First-principles data

Calculations on monoclinic strontium bismuth nickel oxide (Sr<sub>2</sub>BiNiO<sub>6</sub>) in No. 14 with r2SCAN meta-GGA yield a largest local moment of 0.87 μB, a magnetic polarization J of 0.09 T and a lowest energy among non-FM spin configurations, referenced to FM of 6 meV per magnetic atom.
With r2SCAN meta-GGA, we obtain for orthorhombic magnesium chromium vanadium oxide (MgCrVO<sub>4</sub>) in No. 74 a largest local moment of 2.40 μB, a magnetic polarization J of 0.16 T and a lowest energy among non-FM spin configurations, referenced to FM of -51 meV per magnetic atom.
With r2SCAN meta-GGA, we obtain for cubic V-Fe-Zn compound VFe<sub>2</sub>Zn in No. 225 a largest local moment of 2.74 μB, a magnetic polarization J of 0.82 T and an absolute DOS spin polarization at E<sub>F</sub> of 52 %.
With r2SCAN meta-GGA, we obtain for monoclinic LiGd<sub>2</sub>SiB<sub>3</sub>O<sub>10</sub> in No. 7 a largest local moment of 6.87 μB, a magnetic polarization J of 0.00 T and a lowest energy among non-FM spin configurations, referenced to FM of -1 meV per magnetic atom.
Calculations on Li15CuNi4(PO4)8 in P1 with r2SCAN+U (remark: the magnetic order is undecided) yield a largest local moment of 1.69 μB, a magnetic polarization J of 0.15 T and a lowest energy among non-FM spin configurations, referenced to FM of 0.0 meV per magnetic atom.
With r2SCAN meta-GGA, we obtain for orthorhombic Mg-Ni-Ir compound MgNiIr in No. 63 (remark: the magnetic order is undecided) a largest local moment of 0.27 μB, a magnetic polarization J of 0.00 T, an absolute DOS spin polarization at E<sub>F</sub> of 0.00 % and a lowest energy among non-FM spin configurations, referenced to FM of -1 meV per magnetic atom.
Calculations on Ag8CuV7F48 in C2/m with r2SCAN meta-GGA (remark: the magnetic order is undecided) yield a largest local moment of 0.34 μB, a magnetic polarization J of 0.00 T and a lowest energy among non-FM spin configurations, referenced to FM of 1 meV per magnetic atom.
With r2SCAN+U, we obtain for o-LuFeO<sub>3</sub> a largest local moment of 3.93 μB, a magnetic polarization J of 0.00 T and a lowest energy among non-FM spin configurations, referenced to FM of -197 meV per magnetic atom. Experimentally, it has a saturation magnetisation of 0.0119 T (orthorhombically distorted perovskite). Experimentally, LuFeO3 (P63cm) has an ordered moment of 2.84 μB (for Fe, 6 K, neutron diffraction).